Calculated properties

DFT (PBEsol) gives L12 Pt₃Mn [Pm3̄m] (biaxially strained by +1% in the (111) plane) (remark: without LO-TO splitting) a maximum zone-center phonon frequency (no LO-TO splitting) of 209 cm^-1. HSE06 hybrid DFT gives Ir₃Ti [Pm3̄m] (at the lattice parameters of TiNi₃) a lowest zone-centre optic mode frequency (negative when imaginary) of 208.0 cm^-1. r²SCAN+D3(BJ) predicts that Zr2SnS5Se [P3m1] (at 1 GPa) has a relative volume change of -2.994 %. rVV10 gives L12 Ni3Co [Pm-3m] a lowest zone-centre optic mode frequency (negative when imaginary) of 199.8 cm^-1. PET-OMAD-S+D3(BJ) (machine-learned potential) gives ordered Hg₀.₆Zn₀.₄Te [I4̄m2] (uniaxial strain ε = +1.2% along [001]) a strain-induced change in total energy of 0.323 meV/atom and a uniaxial tensile stress (negative in compression) of 0.275 GPa. r²SCAN+rVV10 gives CuV₅ [Cmmm] a N(E) within ~0.2 eV of EF of 1.116 states/eV per atom. HSE06 hybrid DFT gives Cd3ZnSeTe3 [R3m] (-0.75% biaxial strain in the (10-10) plane) a calculated electronic band gap of 1.27 eV. SG4 predicts that BaHOCl [P6₃mc] (remark: without LO-TO splitting) has a maximum zone-center phonon frequency (no LO-TO splitting) of 3689 cm^-1. DFT-LDA predicts that AgCoTe₄ [P2/m] (under an applied pressure of 1 GPa) has a N(E) within ~0.2 eV of EF of 0.528 states/eV per atom. DFT (PBEsol) predicts that AgCu₂Pd₃ [P3̄m1] has an incompressibility of 172 GPa. mBEEF predicts that hafnium indium carbide [R3m] has a N(E) within ~0.2 eV of EF of 0.236 states/eV per atom and a Fermi-surface average of vF of 6.433 10⁵ m/s. In the lab, CdTe (F-43m) shows a highest zone-centre phonon of 141 cm⁻¹ (Raman scattering). DFT (PBEsol) predicts that cadmium telluride (remark: without LO-TO splitting) has a maximum zone-center phonon frequency (no LO-TO splitting) of 142 cm^-1.